Computed values

cubic CsPbCl3 (Pm-3m) by optB88-vdW → C33 59.1 GPa, C44 5.2 GPa, C66 5.2 GPa; vs lab value: C44 = 5.04 GPa (by ultrasound)
zircon-type gadolinium vanadate by HSEsol → C33 337 GPa, C44 47.6 GPa, C66 14.8 GPa
molybdenum borocarbide (Mo₂BC) (Cmcm) by r2SCAN0 → C33 662 GPa, C44 195 GPa, C66 207 GPa
scheelite-type barium tungstate (I4₁/a) by r2SCAN+D4 → C33 87.3 GPa, C44 29.3 GPa, C66 37.9 GPa
Y-Cu compound YCu₂ (Imma) by HSE06 hybrid DFT → C33 117 GPa, C44 17.2 GPa, C66 4.6 GPa
perovskite calcium stannate by B3LYP → C33 261 GPa, C44 78.6 GPa, C66 95.3 GPa
schreibersite (triiron phosphide) by r2SCAN+D3 → C33 298 GPa, C44 89.9 GPa, C66 117 GPa
palladium hydride (PdH) (Fm3̄m) by r2SCAN+rVV10 → C33 224 GPa, C44 65.9 GPa, C66 65.9 GPa
CaTi2O4-type magnesium chromite by BLYP → C33 326 GPa, C44 112 GPa, C66 85.6 GPa
bcc tantalum by DFT (PBE) → C33 265 GPa, C44 75.5 GPa, C66 75.5 GPa; vs lab value: C44 = 82.6 GPa (single crystal)
alpha-cesium chloride by PBE+D3 → C33 35.4 GPa, C44 7.7 GPa, C66 7.7 GPa; vs lab value: C44 = 8 GPa (single crystal, 293 K, ultrasonic)
cubic gallium arsenide by SCAN → C33 117 GPa, C44 59.4 GPa, C66 59.4 GPa; vs lab value: C44 = 59.4 GPa (zinc blende, 300 K)
quartz-type gallium arsenate by BLYP → C33 77.3 GPa, C44 28.9 GPa, C66 17.7 GPa; vs lab value: C33 = 103.5 GPa (single crystal, Brillouin spectroscopy), C44 = 30.7 GPa (single crystal, Brillouin spectroscopy), C66 = 19.2 GPa (experiment quoted from Cambon et al.)
Bi12SiO20 (I23) by revTPSS → C33 127 GPa, C44 25.9 GPa, C66 25.9 GPa; vs lab value: C44 = 25 GPa (cubic, single crystal)
spinel CdCr2Se4 (Fd-3m) by r2SCANh → C33 100 GPa, C44 39.4 GPa, C66 39.4 GPa
orthorhombic perovskite samarium scandate by PBE+D3 → C33 282 GPa, C44 84.2 GPa, C66 103 GPa